DFT results

crystal	symmetry	method	result	experiment
CaMn3(CO3)4	R32	r2SCAN+U	largest sphere-integrated spin magnetisation 4.25 μB	-
Zn2VO(PO4)2	I4cm	r2SCAN+U	largest sphere-integrated spin magnetisation 0.72 μB; average spin splitting within 1 eV below the valence band maximum 0.001 eV; avg. spin splitting (CBM to CBM + 1 eV) 0.00 eV; energy of the lowest competing magnetic order relative to the lowest altermagnetic order 0.0 meV per magnetic atom	ordered moment = 0.66 μB (for V, 1.5 K, neutron powder diffraction)
Sc2N	P63mc	r²SCAN	largest sphere-integrated spin magnetisation 0.20 μB; average spin splitting within 1 eV below the valence band maximum 0.029 eV; avg. spin splitting (CBM to CBM + 1 eV) 0.027 eV; maximum current spin polarization 0.0 %; energy of the lowest competing magnetic order relative to the lowest altermagnetic order 2.7 meV per magnetic atom	-
MnCoGa2	I4/mmm	r²SCAN	largest sphere-integrated spin magnetisation 3.53 μB	-
ZnScMo3O8	Cc	r2SCAN+U	largest sphere-integrated spin magnetisation 1.64 μB; energy of the lowest competing magnetic order relative to the lowest altermagnetic order -0.3 meV per magnetic atom	-
FeCl2F	Pnna	r2SCAN+U	largest sphere-integrated spin magnetisation 3.91 μB; average spin splitting within 1 eV below the valence band maximum 0.048 eV; avg. spin splitting (CBM to CBM + 1 eV) 0.024 eV; energy of the lowest competing magnetic order relative to the lowest altermagnetic order 1.1 meV per magnetic atom	-
Na2AgMnCl5	Cmc21	r2SCAN+U	largest sphere-integrated spin magnetisation 4.43 μB; energy of the lowest competing magnetic order relative to the lowest altermagnetic order -0.3 meV per magnetic atom	-
LaCuNb2O7Br	P4/mmm	r2SCAN+U	largest sphere-integrated spin magnetisation 0.63 μB	LaCuNb2O7Br (phase not stated): ordered moment = 0.6 μB (for Cu, neutron diffraction)